Computed values

Task: estimate the PBE+U result for spinel ZFO [Fd-3m].
Answer: volume per atom 11.2 Å^3/atom
As measured, ZnFe2O4 (Fd-3m) has a volume of 10.74 Å³/atom (diffraction).

Task: estimate the r²SCAN result for LaPO4 [P21/c].
Answer: crystal cohesive energy 6.41 eV/atom

Task: estimate the HSE06+D3 result for Fe3Al2Si4 [Cmcm].
Answer: volume per atom 11.6 Å^3/atom
In experiments on Fe3Al2Si4 (Cmcm), the volume is 12.81 Å³/atom (293 K, diffraction).

Task: estimate the PBE+D3 result for B33 ZrPd.
Answer: volume per atom 18.4 Å^3/atom

Task: estimate the vdW-DF3-opt2 result for cubic Laves phase ScAl2.
Answer: volume per atom 17.9 Å^3/atom

Q: What does r2SCANh give for Mo5Ge3 [P63/mcm]?
A: The volume per atom is 15.1 Å^3/atom.

Task: estimate the B3LYP result for hexagonal lanthanum(III) bromide [P63/m].
Answer: computed minimum direct band gap 4.96 eV
In the lab, it shows a band gap of 5.9 eV.

Q: What does PBE give for CsAg5Te3 [P42/mnm]?
A: The lattice parameter a is 14.887 Å and the c is 4.647 Å.
Experimentally, CsAg5Te3 (P42/mnm) has a = 14.672, c = 4.601 Å (diffraction).